Simulation summary

crystal  symmetry  system  theory  remark  result  expt.
HgCd$_7$Se$_7$Te  P3m1  Au incorporated on the Cd sublattice (site 1 of 7), 1 in 21  HSE06  -  theoretical maximum bandgap in the neighbourhood of the Fermi energy 0.652 eV; theoretical energy gap between occupied and unoccupied states 0.000 eV  -
Zn$_3$Cd$_3$Mg$_2$S$_8$  Pm  -  PBEsol  -  theoretical maximum bandgap in the neighbourhood of the Fermi energy 1.685 eV; theoretical energy gap between occupied and unoccupied states 1.685 eV  -
half-Heusler IrZrAs  -  -  HSE06  -  theoretical maximum bandgap in the neighbourhood of the Fermi energy 1.197 eV; theoretical energy gap between occupied and unoccupied states 1.197 eV  -
Sc$_2$GeSb$_2$Te$_7$  P$\bar{3}$m1  Se incorporated on the Te sublattice (next to 3 Sc), 1 in 21  r²SCAN0  -  theoretical maximum bandgap in the neighbourhood of the Fermi energy 1.283 eV; theoretical energy gap between occupied and unoccupied states 1.283 eV  -
silicon phosphide  P$\bar{3}$m1  Ge incorporated on the Si sublattice, 1 in 18  HSE06+D3(BJ)  -  theoretical maximum bandgap in the neighbourhood of the Fermi energy 0.966 eV; theoretical energy gap between occupied and unoccupied states 0.966 eV  undoped SiP (Cmc21): band gap = 1.71 eV
dittmarite-type KH$_2$CoPO$_5$  -  neutral P-on-Co antisite defect, 40-atom cell  GW (G0W0 from r²SCAN)  doubtful  theoretical maximum bandgap in the neighbourhood of the Fermi energy 1.526 eV  -
tetragonal scheelite bismuth vanadate  -  Hf incorporated on the vanadium sublattice, 1 in 4  HSE06  -  theoretical maximum bandgap in the neighbourhood of the Fermi energy 2.502 eV; theoretical energy gap between occupied and unoccupied states 0.000 eV  -
beta-Ga2Se3  Cc  I substituting for Se (site 2 of 3), 1 in 30  HSE06  -  theoretical maximum bandgap in the neighbourhood of the Fermi energy 2.006 eV; theoretical energy gap between occupied and unoccupied states 0.000 eV  undoped Ga2Se3 (β, Cc): band gap = 2.04 eV (77 K, indirect, electroabsorption)
AlIn$_2$Sc$_3$N$_6$  Pm  -  r²SCAN  -  theoretical maximum bandgap in the neighbourhood of the Fermi energy 1.237 eV; theoretical energy gap between occupied and unoccupied states 1.237 eV  -
Ca2NiN2  I4/mmm  -  PBE0  -  theoretical maximum bandgap in the neighbourhood of the Fermi energy 3.215 eV; theoretical energy gap between occupied and unoccupied states 3.215 eV; largest single-site spin moment (m$_{max}$) 1.323 μB  -
AgBaTeF  P4/nmm  Mn incorporated on the Ag sublattice, 1 in 8  PBEsol  -  theoretical maximum bandgap in the neighbourhood of the Fermi energy 1.034 eV; theoretical energy gap between occupied and unoccupied states 0.000 eV  -
potassium tritelluride  Pnma  Se incorporated on the Te sublattice (6-fold site), 1 in 24  HSE06  -  theoretical maximum bandgap in the neighbourhood of the Fermi energy 1.187 eV; theoretical energy gap between occupied and unoccupied states 1.187 eV  -
WLiNa$_3$O$_5$  P$\bar{1}$  -  HSE06  -  theoretical maximum bandgap in the neighbourhood of the Fermi energy 5.140 eV; theoretical energy gap between occupied and unoccupied states 5.140 eV  -
ZnCd$_3$S$_3$Se  Amm2  Mn incorporated on the Zn sublattice, 1 in 4  HSE06  -  theoretical maximum bandgap in the neighbourhood of the Fermi energy 1.850 eV; theoretical energy gap between occupied and unoccupied states 1.850 eV; net spin magnetisation per cell 5 μB; largest single-site spin moment (m$_{max}$) 4.508 μB  -
Pt$_4$HfS$_2$Se$_8$  P$\bar{3}$m1  neutral S monovacancy, 45-atom cell  PBE0  -  theoretical maximum bandgap in the neighbourhood of the Fermi energy 0.551 eV; theoretical energy gap between occupied and unoccupied states 0.551 eV  -
CoY$_7$I$_{12}$  R$\bar{3}$  -  r²SCAN  -  theoretical maximum bandgap in the neighbourhood of the Fermi energy 0.428 eV; theoretical energy gap between occupied and unoccupied states 0.428 eV  -
Al$_3$GaP$_3$As  Cm  -  HSE06  -  theoretical maximum bandgap in the neighbourhood of the Fermi energy 2.123 eV; theoretical energy gap between occupied and unoccupied states 2.123 eV  -
lanthanum fluorosulfide  Pnma  Se incorporated on the S sublattice, 25% Se  HSE06  -  theoretical maximum bandgap in the neighbourhood of the Fermi energy 3.878 eV; theoretical energy gap between occupied and unoccupied states 3.878 eV  undoped LaSF (P4/nmm): band gap = 2.8 eV (optical absorption edge)
Ra2ZrSnO6  Fm-3m  neutral Zr vacancy, 40-atom cell  rev-vdW-DF2  doubtful: the moment doesn't fit the electron count, so bands are partly filled on this k-mesh  theoretical maximum bandgap in the neighbourhood of the Fermi energy 3.739 eV; theoretical energy gap between occupied and unoccupied states 0.000 eV  -
Li8N2Te  I41md  Br substituting for Te, 1 in 4  HSE06  doubtful: a hybrid seldom loses a moment, so this one has probably kept a false state from its start  theoretical maximum bandgap in the neighbourhood of the Fermi energy 2.388 eV; theoretical energy gap between occupied and unoccupied states 0.000 eV; net spin magnetisation per cell 0.000 μB; largest single-site spin moment (m$_{max}$) 0.000 μB  -
chalcopyrite silver aluminum sulfide  -  -  mBJ  -  theoretical maximum bandgap in the neighbourhood of the Fermi energy 3.070 eV; theoretical energy gap between occupied and unoccupied states 3.070 eV  band gap = 3.19 eV (the energy of the direct band-edge exciton, at 300 K, by thermoreflectance spectroscopy, on a single crystal)
Zn$_2$Hg$_3$MgS$_6$  Cm  neutral Hg-on-Zn antisite defect (site 2 of 2), 36-atom cell  N12  -  theoretical maximum bandgap in the neighbourhood of the Fermi energy 0.922 eV; theoretical energy gap between occupied and unoccupied states 0.922 eV  -
SnTiS$_4$  P$\bar{3}$m1  -  HSE06+D3(BJ)  -  theoretical maximum bandgap in the neighbourhood of the Fermi energy 1.112 eV; theoretical energy gap between occupied and unoccupied states 1.112 eV  -
Ga$_6$N$_5$P  R3  neutral Ga monovacancy (site 3 of 4), 24-atom cell  r²SCAN+D4  -  theoretical maximum bandgap in the neighbourhood of the Fermi energy 0.509 eV; theoretical energy gap between occupied and unoccupied states 0.000 eV  -
chalcopyrite zinc tin arsenide  -  Ge incorporated on the As sublattice, 1 in 16  AK13  -  theoretical maximum bandgap in the neighbourhood of the Fermi energy 0.516 eV; theoretical energy gap between occupied and unoccupied states 0.000 eV  undoped ZnSnAs2 (I-42d): band gap = 0.65 eV
InIrMg$_2$O$_6$  R3  -  r²SCAN+rVV10  not the ground state  theoretical maximum bandgap in the neighbourhood of the Fermi energy 1.857 eV; theoretical energy gap between occupied and unoccupied states 0.000 eV  -
NbBiBa$_2$O$_6$  C2/c  Zr incorporated on the Bi sublattice, 1 in 4  DD-RSH-CAM  -  theoretical maximum bandgap in the neighbourhood of the Fermi energy 2.078 eV; theoretical energy gap between occupied and unoccupied states 1.590 eV; net spin magnetisation per cell 1 μB; largest single-site spin moment (m$_{max}$) 0.509 μB  NbBiBa2O6 (double perovskite, R-3): band gap = 2.8 eV (film, 300 K, UV-vis-NIR absorption)
monoclinic zinc tungstate  -  Sn incorporated on the W sublattice, 1 in 4  HSE06  -  theoretical maximum bandgap in the neighbourhood of the Fermi energy 2.409 eV; theoretical energy gap between occupied and unoccupied states 2.010 eV; net spin magnetisation per cell 2 μB; largest single-site spin moment (m$_{max}$) 0.841 μB  -
ramsdellite-type titanium dioxide  -  -  DD-RSH-CAM  -  theoretical maximum bandgap in the neighbourhood of the Fermi energy 5.254 eV; theoretical energy gap between occupied and unoccupied states 5.254 eV  TiO2 (anatase, I41/amd): band gap = 3.3 eV
pseudobrookite magnesium dititanate  -  -  HISS  -  theoretical maximum bandgap in the neighbourhood of the Fermi energy 5.351 eV; theoretical energy gap between occupied and unoccupied states 5.351 eV  band gap = 3.6 eV (298 K)
MnCa$_2$Se$_3$  Cmcm  -  HSE06  -  theoretical maximum bandgap in the neighbourhood of the Fermi energy 2.424 eV; theoretical energy gap between occupied and unoccupied states 2.424 eV; largest single-site spin moment (m$_{max}$) 4.390 μB  -
NbTaAl$_2$O$_8$  Cm  -  PBEsol  -  theoretical maximum bandgap in the neighbourhood of the Fermi energy 3.675 eV; theoretical energy gap between occupied and unoccupied states 3.675 eV  -